Simulation summary

Calculations on ordered ZnTe0.5S0.5 in Cm, no. 8 with Boltzmann equation in r²SCAN yield a relative coherence contribution to the lattice thermal conductivity at 300 K (BTE, r2SCAN) of 0.82 %, a ratio of κL in the most conductive direction to that in the least conductive at 300 K (Boltzmann transport, r²SCAN) of 1.27, a smallest principal value of the lattice thermal conductivity tensor at 300 K calculated with the r²SCAN functional of 9.60 W m⁻¹ K⁻¹, a mean relative phonon linewidth at 300 K (BTE, r2SCAN) of 1.69 % and an average lattice thermal conductivity at 300 K from the Boltzmann transport equation with r2SCAN of 10.90 W m⁻¹ K⁻¹.

With r²SCAN, we obtain for CaY2Te4 in C2/m, no. 12 a crystallographic density Dx of 4.90 g/cm3, an energy relative to the most stable decomposition products of 0 meV per atom and a crystal binding energy relative to isolated atoms of 4.54 eV/atom.

Calculations on MgZnSnO4 in P4122 with HSE06 yield a theoretical bandgap energy of 4.04 eV.

Calculations on alpha-CaAlF5 in C2/c with r²SCAN+rVV10 yield an atomic volume of 12.9 Å3/atom. Measurements on it find a volume of 13.09 Å³/atom (diffraction).

With r²SCAN, we obtain for Cu6TaNbSe8 in P-4m2, no. 115 a crystallographic density Dx of 5.88 g/cm3, an energy relative to the most stable decomposition products of 0 meV per atom and a crystal binding energy relative to isolated atoms of 4.23 eV/atom.

With r²SCAN+rVV10, we obtain for wurtz-stannite Cu2CdSiSe4 a crystallographic density Dx of 5.48 g/cm3, an energy relative to the most stable decomposition products of -1 meV per atom and a crystal binding energy relative to isolated atoms of 3.61 eV/atom.

With r²SCAN+D4, we obtain for 2H-WTe2 in P63/mmc, no. 194 a r2SCAN Boltzmann-transport lattice thermal conductivity κl along the best-conducting direction at 300 K of 23.93 W m⁻¹ K⁻¹.

With r²SCAN, we obtain for L10 FePd a bulk modulus B0 of 179 GPa.

Calculations on Ga4GeSb2Te in I-42m, no. 121 with HSE06 yield a Nv*K* (electrons, HSE06) of 2.6, a HSE06 conduction-band effective mass in the light-mass direction of 0.14 m0, a HSE06 electron effective mass along the heaviest direction of 0.15 m0, a smallest HSE06 direct gap between the first and second conduction bands near the band edge of 0.43 eV, an assured n-type complexity factor calculated with the HSE06 hybrid functional of 0.9 and an assured electron density-of-states effective mass (HSE06) of 0.06 m0.

With DD-RSH-CAM with spin-orbit coupling, we obtain for Ba2Y2O5 in Pbam, no. 55 a theoretical bandgap energy of 5.70 eV.

Calculations on Cu2SiSe3 in Cc, no. 9 with r²SCAN, on the structure from B3LYP yield an ion-clamped dielectric constant from the r2SCAN meta-GGA of 10.10.

Calculations on the (101) facet of ZrMnIr in Imma, no. 74 with r²SCAN yield a specific surface energy of 2.21 J m⁻².